Simulation summary

At the DFT (LDA) level, BiCa4Te2Br [I4/mmm, No. 139] (remark: without LO-TO splitting) shows a highest phonon wavenumber at q = 0 (without LO–TO splitting) of 190 cm⁻¹.
At the MACE-MPA-0 (machine-learned potential) level, Al4CuIr [R-3m, No. 166] (remark: without LO-TO splitting) shows a highest phonon wavenumber at q = 0 (without LO–TO splitting) of 305 cm⁻¹.
At the MACE-MPA-0 (machine-learned potential) level, AuF3 [P6_322, No. 182] (remark: without LO-TO splitting) shows a highest phonon wavenumber at q = 0 (without LO–TO splitting) of 427 cm⁻¹.
According to SevenNet-0 (machine-learned potential), MgBaCO3F2 [P6_3/m, No. 176] (remark: without LO-TO splitting) has a highest phonon wavenumber at q = 0 (without LO–TO splitting) of 1400 cm⁻¹.
At the SevenNet-l3i5 (machine-learned potential) level, YNi2Zn3 [P6/mmm] (remark: without LO-TO splitting) shows a highest phonon wavenumber at q = 0 (without LO–TO splitting) of 282 cm⁻¹.
According to PBEsol+D3(BJ), Al2NP [R3m, No. 160] (remark: without LO-TO splitting) has a highest phonon wavenumber at q = 0 (without LO–TO splitting) of 657 cm⁻¹.
At the DFT (r2SCAN) level, GaIn3P2As2 [Amm2, No. 38] (remark: without LO-TO splitting) shows a highest phonon wavenumber at q = 0 (without LO–TO splitting) of 328 cm⁻¹.
At the DFT (r2SCAN) level, Bi2Hf [P4/nmm, No. 129] (remark: without LO-TO splitting) shows a highest phonon wavenumber at q = 0 (without LO–TO splitting) of 149 cm⁻¹.
According to DFT (PBEsol), CdCsSb [P4/nmm, No. 129] (on the lattice of CsCdAs) (remark: without LO-TO splitting) has a highest phonon wavenumber at q = 0 (without LO–TO splitting) of 160 cm⁻¹.
At the DFT (LDA) level, PoTeSe4 [P2/m, No. 10] (+1.8% shear strain between [100] and [010]) (remark: without LO-TO splitting) shows a highest phonon wavenumber at q = 0 (without LO–TO splitting) of 210 cm⁻¹.
According to HSE06+D3(BJ), VS2 [R-3m, No. 166] (+0.8% biaxial strain in the (0001) plane) (remark: without LO-TO splitting) has a highest phonon wavenumber at q = 0 (without LO–TO splitting) of 463 cm⁻¹. As measured, unstrained VS2 (P-3m1) has a highest zone-centre phonon of 390 cm⁻¹ (powder, 5 K, far-infrared absorption in a CsI pellet).
At the DFT (PBEsol) level, CaSc2ZrO6 [R3] (at 7.5 GPa) (remark: without LO-TO splitting) shows a highest phonon wavenumber at q = 0 (without LO–TO splitting) of 688 cm⁻¹.
At the HISS+SOC level, WH [P6_3/mmc, No. 194] (-3% biaxial strain in the (0001) plane) (remark: without LO-TO splitting) shows a highest phonon wavenumber at q = 0 (without LO–TO splitting) of 1129 cm⁻¹.
According to HISS, BaZnIn3 [I4mm] (remark: without LO-TO splitting) has a highest phonon wavenumber at q = 0 (without LO–TO splitting) of 176 cm⁻¹.
At the PET-OMat-S (machine-learned potential) level, AuPt7 [Fm-3m, No. 225] (remark: without LO-TO splitting) shows a highest phonon wavenumber at q = 0 (without LO–TO splitting) of 187 cm⁻¹.
At the MACE-MPA-0+D3(BJ) (machine-learned potential) level, Se4O9 [R-3, No. 148] (-3% biaxial strain in the (0001) plane) (remark: without LO-TO splitting) shows a highest phonon wavenumber at q = 0 (without LO–TO splitting) of 714 cm⁻¹.